NiAs-type titanium monoarsenide [P6₃/mmc] ((0001) biaxial strain, ε = -0.8%) was studied in DFT-PBEsol, where its computed energy gap equals 0.00 eV.

W₃VGeSi₇ [Imm2] was studied in DFT-r2SCAN (remark: doubtful: it includes the strain energy of another functional's geometry), where its ΔH_f equals -0.27 eV per atom.

In₂Al₂O₃S₃ [R3] was studied in DFT-r2SCAN, where its electronic density of states near the Fermi level (within about 0.2 eV) equals 0.127 states/eV per atom.

Within DFT-PBEsol, Lu₂GaAlO₆ [R3] (remark: without LO-TO splitting) is found to have a highest-frequency Γ mode without LO–TO splitting of 662 cm⁻¹.

A free-standing 2D crystal of BiSbSe₃ (strained -1.2% along both in-plane axes) was studied in DFT-r2SCAN (remark: doubtful), where its CBM depth below vacuum equals 4.83 eV.

calcite-type nickelous carbonate (uniaxial strain ε = -1% along [112̄0]) was studied in DFT-r2SCAN, where its magnetization M equals 0.00 μ_B/atom.

When AlSb (F-43m) is measured, the transverse speed of sound is 2.84 km/s and the Debye temperature is 292 K (referred to 0 K). Within rev-vdW-DF2, wurtzite aluminium antimonide [P6₃mc] is found to have an aggregate shear-wave velocity V_S of 2.587 km s⁻¹ and a Debye temperature derived from elastic moduli of 276.3 K.

Ge₄SSe₃ [Pm] was studied in rev-vdW-DF2, where its average nearest-neighbor distance at the 3-coordinate Ge site equals 2.568 Å.

WTaC₂ [P4/mmm] was studied in MACE-MPA-0 (machine-learned potential), where its ΔH_f equals -0.20 eV per atom.

HfV₂GeO₈ [P4̄m2] (in the HfZr₂GeO₈ lattice) was studied in DFT-PBEsol, where its electronic density of states near the Fermi level (within about 0.4 eV) equals 0.364 states/eV per atom, its DOS spin polarization near E_F equals 88.23 % and its largest local magnetic moment (spin contribution) equals 0.973 μ_B.

In₃GaTeSe₃ [P3m1] (uniaxial strain ε = -2.4% along [11̄00]) was studied in PBE+D3(BJ), where its E_strain equals 2.822 meV atom⁻¹ and its applied uniaxial stress (σ > 0 for tension) equals -1.229 GPa.

SnGeSeTe [Pm] (+1.6% uniaxial strain along [010]) was studied in rev-vdW-DF2, where its unit-cell parameter a equals 4.547 Å, its cell length b equals 4.236 Å, its c-axis length equals 11.63 Å, its density ρ equals 5.899 g/cm3, its average nearest-neighbor distance ⟨d_NN⟩ equals 2.733 Å and its shortest Te nearest-neighbour distance equals 2.748 Å.

LiY₃Pd₂Ag₂ [R3̄m] was studied in DFT-PBE, where its average volume per atom equals 23.4 A^3/atom.

Within PET-MAD-S 1.6 (machine-learned potential), Ru₂PtAg [P3m1] (P = 8 GPa) is found to have an average volume per atom of 14.3 A^3/atom.

Sr3ZrTi2O9 [Cmmm] (-0.75% biaxial strain in the (001) plane) was studied in rigid-ion Morse (force field), where its average volume per atom equals 12.7 A^3/atom.

BaPbZr₂O₆ [P4/mmm] (uniaxial strain ε = +0.8% along [001]) was studied in DFT-PBEsol (remark: doubtful), where its effective mass of electrons equals 0.90 m0.

Sr₂HfTiO₆ [Amm2] (+3% (001) biaxial strain, out-of-plane dimension fixed) was studied in GLLB-SC (remark: doubtful), where its m_h* (harmonic average over directions) equals 1.731 m0.

In experiments on NbN (hexagonal epsilon-NbN, P63/mmc), the bulk modulus is 373.3 GPa (ceramic, 300 K, ultrasonic interferometry). NbN [I41md] was studied in PET-OMAD-S (machine-learned potential), where its bulk modulus B_0 equals 294 GPa.

LiCuIn₂Se₄ [I4̄] was studied in DFT-PBE, where its unit-cell parameter a equals 5.929 Å, its c-axis length equals 11.90 Å, its density ρ equals 4.892 g/cm3 and its average nearest-neighbor distance ⟨d_NN⟩ equals 2.511 Å.

Measurements on Si0.75Ge0.25 (diamond-type random alloy, Fd-3m) find a highest zone-centre phonon of 502 cm⁻¹ (film, 300 K, Raman scattering). GeSi₃ [Fmm2] was studied in DFT-PBEsol (remark: without LO-TO splitting), where its highest-frequency Γ mode without LO–TO splitting equals 500 cm⁻¹.

Within HSE06@PBE, C₃Si [P3m1] (+3.6% [0001]/[11̄00] shear strain) is found to have a computed minimum vertical band gap of 4.619 eV.

As measured, ZnS (P63mc) has a volume of 19.81 Å³/atom (4-layer polytype, diffraction). Within DFT-PBE, 4H-ZnS [P63mc] (started as P63mc) is found to have an average volume per atom of 20.2 A^3/atom.

Within DFT-HSE06, Al3P2As [P3m1] is found to have a computed minimum vertical band gap of 3.249 eV.

Within revPBE, theta-dinickel silicide is found to have an electronic density of states near the Fermi level (within about 0.2 eV) of 0.549 states/eV per atom.

Experimentally, Sc2CrRh5B2 (P4/mbm) has a = 9.352, c = 3.063 Å (298 K). Within DFT-PBE, Sc₂CrRh₅B₂ [P4/mbm] is found to have a unit-cell parameter a of 9.345 Å and a c-axis length of 3.076 Å.

Measurements on In2Ge2O7 (C2/m) find a band gap of 4.43 eV. monoclinic indium digermanate was studied in GW (G₀W₀@PBE), where its computed energy gap equals 3.66 eV.

In experiments on AgCl (Fm-3m), the shear modulus is 7.099 GPa (face centered cubic), the Young's modulus is 20 GPa, the C11 is 60.1 GPa (NaCl type, single crystal, 298 K), the C12 is 36.2 GPa (single crystal, 293 K, ultrasonic) and the C44 is 6.25 GPa (NaCl structure, single crystal, 298 K). rock-salt AgCl [Fm-3m] was studied in DFT-PBEsol, where its polycrystalline shear modulus in the Voigt-Reuss-Hill approximation equals 7.61 GPa, its Young's modulus E in the Hill approximation equals 21.86 GPa, its single-crystal elastic constant C11 equals 77.98 GPa, its single-crystal elastic constant C12 equals 46.55 GPa and its single-crystal elastic constant C44 equals 4.47 GPa.

Within DFT (LDA), 2H-SiGe is found to have a computed minimum vertical band gap of 0.593 eV.

Within DFT-PBEsol, HfNb3N4 [R-3m] is found to have a unit-cell parameter a of 3.115 Å, a c-axis length of 30.57 Å, a density ρ of 9.954 g/cm3, an average nearest-neighbor distance ⟨d_NN⟩ of 2.198 Å, a shortest N nearest-neighbour distance of 2.183 Å and a maximum first-shell N–neighbour separation r_max of 2.219 Å.

Co₂NiGe₆ [P3̄m1] was studied in DFT (LDA), where its electronic density of states near the Fermi level (within about 0.2 eV) equals 0.319 states/eV per atom.

As measured, InP (F-43m) has a volume of 25.41 Å³/atom (diffraction). wurtzite indium monophosphide [P6₃mc] was studied in GFN1-xTB (tight binding), where its average volume per atom equals 26.7 A^3/atom.

Within PBE+D4, a free-standing 2D crystal of Ga₄TeSSe₂ (remark: doubtful) is found to have a CBM depth below vacuum of 4.00 eV.